- Mg3HgTe4 (P-43m), Br substituting for Te, 1 in 16: SevenNet-l3i5+D3(BJ) (machine-learned potential) substitution energy -0.80 eV
- Y6Li2Cu10Sn3Ge9 (P1), close pair: HSE06 electronic density of states near the Fermi level (within about 0.4 eV) 0.262 states/eV per atom
- PtSbAs (P21/c, monoclinic), (110) slab, 8.8-Å-thick slab: r²SCAN electronic density of states near the Fermi level (within about 0.2 eV) 0.332 states/eV per atom
- WMo2S6, W-site Sc (Sc_W) in a sheet, 1-in-4 replacement: GAM WF 5.77 eV
- HfZrRuCo (F-43m, cubic): HSE06 calculated band gap Eg 0.00 eV
- Mg4RhNi (P4/mmm, tetragonal), neutral Ni vacancy (V_Ni), 24-atom supercell, elemental reference states: PBEsol defect formation enthalpy ΔHf 0.72 eV
- lithium peroxide (P-6m2, hexagonal), (11-20) slab, 9.3-Å-thick slab: HSE06 calculated min. direct gap 3.962 eV; vs experimental value: bulk LiO (P63/mmc): optical gap 3.0 eV (powder, 295 K, UV/Vis diffuse reflectance)
- Bi2InS4I (C2/m, monoclinic): PBEsol bulk modulus B 26 GPa
- Mg2La8Ag4ZnCu (P2/m, monoclinic): SG4 (remark: doubtful: it includes the strain energy of another functional's geometry) heat of formation -0.15 eV/atom
- Tl2HgBr4 (C2/m, monoclinic), (001) slab, 7.7-Å-thick slab: AM05 γ_surf 0.07 J m-2
- KNaTeBr6 (P312, trigonal), neutral native Br interstitial (Br_i), supercell of 27 atoms: HSE06 (remark: doubtful) calculated width of the largest electronic gap close to EF 1.871 eV
- HgPb2Br4 (C2/m), (001) surface, 7.2 Å film: HSE06 calculated min. direct gap 2.272 eV
- Mg2Cd3S4Te (I-4m2, tetragonal), Cd-site Ga (Ga_Cd) (next to 4 S), 1-in-15 replacement: DD-r2SCANH (remark: doubtful: the k-mesh, or the interpolation on it, may be too coarse) calculated width of the largest electronic gap close to EF 1.577 eV, net magnetic moment of the simulation cell (spin only) 1 μB
- Ba2LaFeO6 (Fm-3m, cubic): PBEsol+DMFT max. long-lived d moment (PM state) 2.960 μB, largest instantaneous d-electron local moment 3.210 μB
- HfPd2In (P4/mmm, tetragonal), In-site Pb (Pb_In), +1.6% biaxial strain in the (001) plane (indexed on the ordered cell), 1 in 8: HSE06 electronic density of states near the Fermi level (within about 0.4 eV) 0.358 states/eV per atom
- KRb2Tl3I6 (C2/m, monoclinic): r²SCAN heat of formation -1.35 eV/atom
- YAlGe (I4/mmm, tetragonal), Al-site Zn (Zn_Al), 1-in-10 replacement: optB88-vdW (remark: doubtful: it includes the strain energy of another functional's geometry) substitution energy -0.02 eV
- Ca2Ag3Ga4Al (P-4m2, tetragonal), neutral Al antisite on the Ca site (Al_Ca), supercell of 30 atoms: r²SCAN average outward displacement of the defect's nearest neighbors -0.023 angstrom, greatest distance moved by any host atom 0.882 angstrom
- Ti6CN2 (P42/mnm, tetragonal), (001) slab, 4.6-Å-thick slab: mBEEF WF 3.23 eV
- Sr2ZnTeO6 (C2/m, monoclinic), Zn-site In (In_Zn), 1-in-4 replacement: r2SCAN+rVV10 calculated width of the largest electronic gap close to EF 2.096 eV, calculated E_gap (HOMO-LUMO) 0.000 eV; vs experimental value: undoped Sr2ZnTeO6 (C2/m): band gap 4.14 eV (powder, 298 K, diffuse reflectance)
- NbW4AlN6 (P3m1, trigonal): MS2 electronic density of states near the Fermi level (within about 0.4 eV) 0.589 states/eV per atom
- LiRhGa2 (Fm-3m), neutral Li-on-Rh antisite, 64-atom cell, from the pure elements: PBEsol (remark: doubtful) defect formation enthalpy ΔHf 1.33 eV
- AgGaS2 (Pna21), (010) surface, 7.9 Å film: r²SCAN γ_surf 0.42 J m-2
- TiTa2Mo5 (I4/mmm, tetragonal), neutral Ta vacancy (V_Ta), 32-atom supercell, elemental reference states: r²SCAN defect formation enthalpy ΔHf 4.50 eV
- HfZrTi2As2 (I4mm, tetragonal), neutral As antisite on the Zr site (As_Zr), 30-atom supercell, elemental reference states: HSE06 (remark: doubtful: it includes the strain energy of another functional's geometry) defect formation enthalpy ΔHf 3.70 eV
- TiNb5Al2C4 (P3m1, trigonal), Nb-site Zr (Zr_Nb) (site 2 of 5), 1-in-20 replacement: HISS electronic density of states near the Fermi level (within about 0.4 eV) 0.251 states/eV per atom
- V7Co6, (10-11) film, about 8 Å thick, with Ni for the outermost Co: r²SCAN (remark: doubtful: the cells may differ in a second way, such as a distortion that only some of them made, so their differences needn't come from the stated change) WF 4.20 eV
- Ba2CoB2O6 (C2/m, monoclinic): MACE-MPA-0 (machine-learned potential) (remark: not the ground state) cell volume per atom 13.7 Å3/atom
- Ru3IrNiAl5 (P4mm, tetragonal): HSE12s electronic density of states near the Fermi level (within about 0.4 eV) 0.294 states/eV per atom
- VNi (Cmmm, orthorhombic): PBEsol electronic density of states near the Fermi level (within about 0.4 eV) 1.252 states/eV per atom
- TeSO4 (Ima2): r²SCAN hole effective mass mh* harmonically averaged over directions 3.790 m0, median energy of optical excitations 7.191 eV
- K2HfH6 (P-62m, hexagonal), (10-10) slab, 5.4-Å-thick slab: WC IP 3.76 eV